Calculated properties

- C3 In2 N6 [C2/m]: hybrid DFT (HSE06) theoretical band gap 3.51 eV
- nickel hafnium sulfide (NiHf2S4) [P-1]: DFT (r2SCAN) bulk modulus 77 GPa
- barium protactinium antimonide (Ba2PaSb3) [C2/m]: r2SCAN+rVV10 shear modulus 23 GPa, Young's modulus 59 GPa
- sodium indium nitride (NaInN) [P63/mmc]: hybrid DFT (HSE06) theoretical band gap 0.00 eV
- vanadium(III) nitride [P63/mmc], (20-21) surface plane: DFT (r2SCAN) work function 3.88 eV [measured: VN (Fm-3m): work function = 3.56 eV]
- Hf-Pt compound HfPt2 [I4/mmm]: DFT (r2SCAN) volume 17.2 Å³ per atom
- In8 Mo1 O1 P15 Sn3 Zn4 [Pm]: hybrid DFT (HSE06) theoretical band gap 0.12 eV
- Cl2 Ga4 Mg2 O2 S5 [P3m1]: hybrid DFT (HSE06) theoretical band gap 2.45 eV
- sodium metaniobate [Cc]: DFT (r2SCAN) density 3.59 g/cm³, cohesive energy 5.89 eV/atom [measured: NaNbO3 (natroniobite): density = 4.4 g/cm³ (natural mineral)]
- Tl2In2SeS3 [Fmm2]: hybrid DFT (HSE06) theoretical band gap 1.30 eV [measured: Tl2In2SeS3 (alloy, C2/c): band gap = 2.19 eV (ellipsometry)]
- Ba7 Bi1 Cu4 Ir4 O24 [P1]: r2SCAN+U volume 13.4 Å³ per atom
- tetragonal spinel trimanganese tetroxide: r2SCAN+U density 4.80 g/cm³, energy above competing phases -57 meV/atom [measured: density = 4.84 g/cm³ (hausmannite, given as specific gravity)]
- La47MgNi15O [Cm]: DFT (r2SCAN) (remark: the magnetic order is undecided) net moment 0.04 μB per atom
- sodium niobium telluride (NaNbTe2) [P63/mmc]: DFT (r2SCAN) shear modulus 32 GPa, Young's modulus 79 GPa
- Cd6 Hg2 Se6 Te3 Zn1 [Imm2]: r2SCAN+rVV10 bulk modulus 51 GPa
- Ge1 Hf3 O8 [I-42m]: DFT (r2SCAN) theoretical least direct gap 5.40 eV
- La-Pd-Sn compound LaPd6Sn [Fm-3m], (111) surface plane: RPBE (remark: on the LaPd3 side of (111), nearest to La and Pd) barrier to splitting gaseous CO2 in RPBE 0.58 eV, barrier to splitting adsorbed CO2 in RPBE 1.48 eV, transition-state energy for splitting CO2 in RPBE 0.58 eV, energy of CO2's fragments side by side in RPBE 0.33 eV
- Li3Pt(OH)S2 [Immm]: a learned potential, on slabs that it relaxed and DFT didn't mean surface energy of the equilibrium shape, from slabs that a learned potential relaxed and DFT didn't 0.37 J/m², share of the equilibrium shape on its main form of face, from slabs that a learned potential relaxed and DFT didn't 53 %, flatness of the equilibrium shape, from slabs that a learned potential relaxed and DFT didn't 1.15, elongation of the equilibrium shape, from slabs that a learned potential relaxed and DFT didn't 1.49, sphericity of the equilibrium shape, from slabs that a learned potential relaxed and DFT didn't 0.84
- calcium indium oxide (Ca5In2O6) [R-3m]: DFT (r2SCAN) share of the equilibrium shape on its main form of face 77 %, flatness of the equilibrium shape 7.05, elongation of the equilibrium shape 1, formation energy of a 5 nm particle -2.597 eV per atom
- trigonal Bi2Ge2Te5: r2SCAN+rVV10 net moment 0.00 μB per atom
- Al4 As7 In4 Sb1 [P2221]: r2SCAN+rVV10 energy of formation -0.43 eV per atom
- magnesium niobium oxide (Mg3Nb2O8) [Cmce]: DFT (r2SCAN) net moment 0.00 μB per atom
- KMgMnAs2 [I-4m2], (001) surface: DFT (r2SCAN) surface energy 0.29 J/m²
- indium hafnium sulfide (In2Hf3S6) [P-31m]: DFT (r2SCAN) net moment 0.00 μB per atom